Calculated properties

Task: estimate the DFT-r2SCAN result for the hafnium tantalum nitride HfTa<sub>2</sub>N<sub>3</sub> [P3<sub>1</sub>12].
Answer: V/N 11.0 A^3/atom

Task: estimate the DFT-r2SCAN result for Ni2SnSb [P-6m2].
Answer: shear modulus μ 60 GPa and Young's modulus E 155 GPa

Q: What does DFT-HSE06 give for silicon dioxide (SiO<sub>2</sub>) [I222]?
A: The computed minimum direct band gap is 7.54 eV.
In experiments on SiO2 (P42/mnm), the optical gap is 8.75 eV (single crystal, 290 K, optical absorption threshold).

Task: estimate the DFT-r2SCAN result for the (010) surface of Cs5Rb10Cu15SbO4(AsO4)9 [Cm] (remark: may be polar).
Answer: γ<sub>surf</sub> 0.43 J/m^2

Task: estimate the r²SCAN+rVV10 result for Li2MgSe2SiTe2 [Pmn21].
Answer: calculated density 3.77 g/cm^3, formation energy with respect to competing phases 48 meV per atom and cohesive energy E<sub>c</sub> 3.43 eV per atom

Q: What does DFT-r2SCAN give for the strontium iridium aluminum silicide SrIr<sub>4</sub>Al<sub>2</sub>Si<sub>2</sub> [I4/mmm]?
A: The calculated density is 11.29 g/cm^3, the formation energy with respect to competing phases is 24 meV per atom, the cohesive energy E<sub>c</sub> is 6.17 eV per atom and the DOS at the Fermi level is 0.19 per eV per atom.

Q: What does DFT-r2SCAN give for the (3-1-21) surface of Y3PdCu [R3]?
A: The γ<sub>surf</sub> is 1.10 J/m^2.

Q: What does DFT-r2SCAN give for the palladium gold germanide Pd<sub>2</sub>AuGe [Pnma]?
A: The calculated density is 12.41 g/cm^3, the cohesive energy E<sub>c</sub> is 4.16 eV per atom and the DOS at the Fermi level is 0.339 per eV per atom.

Q: What does DFT-r2SCAN give for Li<sub>2</sub>MgPd<sub>2</sub> intermetallic [P-3m1]?
A: The compression modulus is 47 GPa.

Q: What does HSEsol give for Mg<sub>11</sub>InSe<sub>8</sub>S<sub>4</sub> [P1]?
A: The V/N is 25.0 A^3/atom.

Q: What does DFT-r2SCAN give for manganese silicon nitride (MnSiN<sub>2</sub>) [Pna2<sub>1</sub>]?
A: The maximum local moment m<sub>max</sub> is 3.87 μB, the saturation magnetic polarisation J<sub>s</sub> is 0.00 T and the E(lowest non-FM order) − E(FM) is -264 meV per magnetic atom.

Q: What does DFT-r2SCAN give for the (110) surface plane of germanium oxide (GeO<sub>2</sub>) [I-42d]?
A: The γ<sub>surf</sub> is 0.46 J/m^2.

Task: estimate the DFT-HSE06 result for the gallium chromium oxide GaCr<sub>3</sub>O<sub>6</sub> [I4<sub>1</sub>/amd].
Answer: calculated density 5.04 g/cm^3 and formation energy with respect to competing phases 33 meV per atom

Q: What does DFT-r2SCAN give for Hf<sub>9</sub>C<sub>2</sub>N<sub>8</sub> [P-1]?
A: The total magnetic moment per atom is 0.00 Bohr magnetons per atom.

Q: What does r²SCAN+rVV10 give for Bi2Zn2Sb4Te4Se3S4 [P-3m1]?
A: The V/N is 27.6 A^3/atom.

Q: What does DFT-r2SCAN give for GeSiO<sub>4</sub> [P3<sub>1</sub>21]?
A: The ΔE<sub>f</sub> is -2.38 eV per atom.

Q: What does DFT-HSE06 give for Ba<sub>4</sub>AgCu<sub>3</sub>S<sub>4</sub>F<sub>4</sub> [P-42m]?
A: The computed energy gap including spin-orbit interaction is 2.81 eV, the calculated density is 5.53 g/cm^3 and the formation energy with respect to competing phases is 10 meV per atom.

Q: What does DFT-PBEsol give for the lithium scandium zirconium nitride Li<sub>2</sub>Sc<sub>2</sub>Zr<sub>5</sub>N<sub>8</sub> [P3m1]?
A: The shear modulus μ is 145 GPa and the Young's modulus E is 350 GPa.

Task: estimate the DFT-r2SCAN result for LiTb<sub>4</sub>Ni intermetallic [Cmc2<sub>1</sub>] (remark: 4f moments left out).
Answer: maximum local moment m<sub>max</sub> 0.10 μB, saturation magnetic polarisation J<sub>s</sub> 0.02 T, absolute DOS spin polarization at E<sub>F</sub> 7 % and E(lowest non-FM order) − E(FM) 15 meV per magnetic atom

Q: What does r²SCAN+rVV10 give for SrCaNi<sub>2</sub>B<sub>2</sub>N<sub>2</sub> [Pmma]?
A: The compression modulus is 130 GPa.

Task: estimate the DFT-r2SCAN result for the praseodymium manganese boride PrMnB<sub>4</sub> [I4/mmm] (elements: metals).
Answer: lowest formation energy of an A<sub>B</sub> + B<sub>A</sub> antisite defect pair 2.40 eV

Task: estimate the r²SCAN+rVV10 result for the cadmium iodide Cd<sub>5</sub>I<sub>8</sub> [P2/m].
Answer: ΔE<sub>f</sub> -0.62 eV per atom

Q: What does DFT-HSE06 give for the mercury zinc telluride HgZn<sub>3</sub>Te<sub>4</sub> [I-42m]?
A: The computed band-gap energy is 1.56 eV.

Task: estimate the r²SCAN+U result for the (112) surface plane of aluminum iridium vanadium oxide AlIrV<sub>2</sub>O<sub>8</sub> [C2/m] (on: cation).
Answer: energy of adsorption of CO at a metal or metalloid ion site -2.70 eV

Task: estimate the DFT-HSE06 result for BaCaSiO<sub>4</sub> [Pnma].
Answer: computed band-gap energy 6.08 eV

Task: estimate the r²SCAN+U+rVV10 result for the copper cobalt oxide Cu<sub>5</sub>Co<sub>6</sub>O<sub>12</sub> [R3m].
Answer: V/N 9.7 A^3/atom

Q: What does DFT-r2SCAN give for TaAsO<sub>4</sub> [Pna2<sub>1</sub>]?
A: The calculated density is 6.67 g/cm^3, the formation energy with respect to competing phases is 34 meV per atom and the cohesive energy E<sub>c</sub> is 6.00 eV per atom.

Q: What does r²SCAN+U give for Li4Ni(PO4)2 [P21/c]?
A: The shear modulus μ is 29 GPa and the Young's modulus E is 72 GPa.

Task: estimate the DFT-r2SCAN result for the (10-10) surface plane of nickel iridium oxide NiIr<sub>2</sub>O<sub>6</sub> [P321].
Answer: work function 6.11 eV

Q: What does r²SCAN+rVV10 give for NaFe<sub>2</sub>SbO<sub>4</sub>(SO<sub>4</sub>)<sub>2</sub> [P-1]?
A: The V/N is 13.1 A^3/atom.

Task: estimate the HSE06+D3 result for KW<sub>2</sub>O<sub>4</sub>F<sub>5</sub> [C2/c].
Answer: V/N 15.8 A^3/atom

Q: What does PET-MAD corrected by r²SCAN, by classical dynamics give for Cu<sub>5</sub>SeS<sub>2</sub> [Cmc2<sub>1</sub>] (element: Cu, temperature: 600, vacancies: 0)?
A: The log₁₀ of the 600 K Cu self-diffusivity D* (defect-free lattice, may be an upper limit) is -5.13 log₁₀ of cm²/s and the Arrhenius activation energy of copper diffusivity in the pristine bulk crystal from MD simulations using a DFT-corrected machine-learning potential is 0.22 eV.